DFT results

HSE06@PBE predicts that the (010) surface plane of monoclinic ordered GaP$_{0.25}$As$_{0.25}$Sb$_{0.5}$ (Cm) (6.2 Å film) has a calculated lowest direct bandgap of 0.948 eV.

In experiments on Al0.2Ga0.8As (alloy, F-43m), the band gap is 1.7 eV (film, host layers of quantum well solar cell). PBEsol gives the (100) surface of Ga4AlAs5 (Imm2) (8.1 Å film) (remark: doubtful: the k-points may have missed a band edge, or a crossing of bands) a calculated lowest direct bandgap of 0.986 eV.

When GaP (wurtzite, P63mc) is measured, the band gap is 2.13 eV (nanostructure, 4 K). HSE06@PBE gives wurtzite GaP a calculated lowest direct bandgap of 2.033 eV.

HSE06 predicts that the (010) surface of MgCd3O4 (Amm2) (12.9 Å film) has a calculated lowest direct bandgap of 1.685 eV.

HSE06@PBE gives the (100) surface plane of tetragonal ordered Hf$_{0.5}$Zr$_{0.5}$S$_2$ (I$\bar{4}$m2) (7.6 Å film) a calculated lowest direct bandgap of 2.314 eV.

When CdSe (P63mc) is measured, the band gap is 1.7 eV (hexagonal). r2SCAN gives wurtzite CdSe (P6$_3$mc) a calculated lowest direct bandgap of 1.012 eV.

PBE gives the (001) surface plane of monoclinic Hg$_3$O$_2$Cl$_2$ (P2$_1$/c) (12.8 Å film) (remark: doubtful: the cells may differ in a second way, such as a distortion that only some of them made, so their differences needn't come from the stated change) a calculated lowest direct bandgap of 1.184 eV.

LAK gives hexagonal MgZnNF (P$\bar{6}$m2) a calculated lowest direct bandgap of 0.332 eV.